DFT results

According to DFT (LDA), Zr₄C₃N in Pm3̄m, cubic has a volume of 12.3 A^3/atom. At the HSEsol level, MgZr₃Pt₂PdAl₂ in Amm2, orthorhombic shows a volume of 17.6 A^3/atom. At the DFT-PBEsol level, Sr₂AuP (strontium gold phosphide) in R3m, rhombohedral shows a volume of 30.4 A^3/atom. At the DFT (LDA) level, intermetallic NaCaBi in F4̄3m, cubic shows a volume of 32.7 A^3/atom. According to PET-OMat-S (machine-learned potential), Fe3AlSi2 in P4/mmm has a volume of 10.9 A^3/atom. At the DFT-r2SCAN level, delafossite AgAlO₂ in R3̄m, rhombohedral (at 12 GPa) shows a volume of 10.3 A^3/atom. Measurements on AgAlO2 (P63/mmc) at ambient pressure find a volume of 11.09 Å³/atom (diffraction). According to DFT-r2SCAN, Pb4Ge3Sn in Cm has a volume of 31.0 A^3/atom. According to PET-OMat-S (machine-learned potential), CuHg₂GaTe₂S₂ in P1, triclinic has a volume of 27.1 A^3/atom. At the HISS level, Y₂PtSi (yttrium platinum silicide) in Amm2, orthorhombic shows a volume of 22.3 A^3/atom. At the Stillinger-Weber (force field) level, zinc-blende GaN in F4̄3m, cubic ((110) plane strained biaxially by +1%) shows a volume of 11.6 A^3/atom. In experiments on unstrained GaN (P63mc), the volume is 11.52 Å³/atom (diffraction). According to DFT-PBEsol, intermetallic BaMn₂Bi₂ in I4/mmm, tetragonal has a volume of 27.3 A^3/atom. According to AM05, SnMg₃O₄ (tin magnesium oxide) in P4̄m2, tetragonal has a volume of 13.6 A^3/atom. At the DFT-HSE06 level, intermetallic AgCu₅ in P4/mmm, tetragonal (at 5 GPa) shows a volume of 12.5 A^3/atom. At the DFT-r2SCAN level, Hf₂Ta₂C₃N in Pmmm, orthorhombic shows a volume of 11.6 A^3/atom. According to DFT-PBEsol, intermetallic Nb₂W₃Cr₄ in P3̄m1, trigonal has a volume of 14.1 A^3/atom. At the Tersoff (force field) level, 4H-SiC shows a volume of 9.8 A^3/atom. Experimentally, SiC (R3m) has a volume of 10.35 Å³/atom (diffraction). According to DFT-r2SCAN, Sc2ZrIn in P4/mmm (+2% biaxial strain in the (001) plane) has a volume of 23.4 A^3/atom. At the DFT (LDA) level, CaSiF₆ in Fm3̄m, cubic shows a volume of 14.6 A^3/atom. According to DFT-HSE06, ordered Mg₀.₂₅Cd₀.₇₅Se₀.₂₅Te₀.₅S₀.₂₅ in Pm, monoclinic has a volume of 30.6 A^3/atom. According to DFT-r2SCAN, intermetallic Ni₃InSn₂ in R32, rhombohedral has a volume of 17.1 A^3/atom. At the DFT-PBEsol level, PdSbAs in Pmn2₁, orthorhombic shows a volume of 20.8 A^3/atom. According to DFT-r2SCAN, InGaAlSb3 in Pmm2 has a volume of 31.1 A^3/atom. At the MS0 level, TiAuIn in F-43m shows a volume of 20.4 A^3/atom. At the SevenNet-l3i5 (machine-learned potential) level, HfTiSnO₆ (hafnium titanium tin oxide) in P312, trigonal shows a volume of 11.8 A^3/atom.